DFT results

We ran HSE06 on Zn6S5Te (Cm, monoclinic) and found that its computed electronic band gap is 1.81 eV. We ran r2SCAN on 2H-AuAlO2 (P6_3/mmc, hexagonal) and found that its computed electronic band gap is 0.99 eV. We ran HSE06 on CuInTe2 (Pmn21) and found that its computed electronic band gap is 0.30 eV. In experiments on CuInTe2 (I-42d), the band gap is 1.06 eV. When hexagonal LiIO3 (at 2.5 GPa) is calculated with HSE06, the computed electronic band gap is 4.86 eV. When LiIO3 (P63) at ambient pressure is measured, the band gap is 4.37 eV (298 K). We ran r²SCAN+rVV10 on Pt3Au2 intermetallic (P-3m1, trigonal) (+3% biaxial strain in the (11-20) plane) and found that its computed electronic band gap is 0.00 eV. We ran PBEsol on cesium osmium fluoride (CsOsF6) (R-3m, rhombohedral) (+2.4% shear strain between [1-100] and [11-20]) and found that its computed electronic band gap is 1.25 eV. We ran r2SCAN on TiNbAu intermetallic (P4/nmm, tetragonal) and found that its computed electronic band gap is 0.00 eV. We ran mBEEF on Al4BiAsSb2 (R3m, rhombohedral) and found that its computed electronic band gap is 0.52 eV.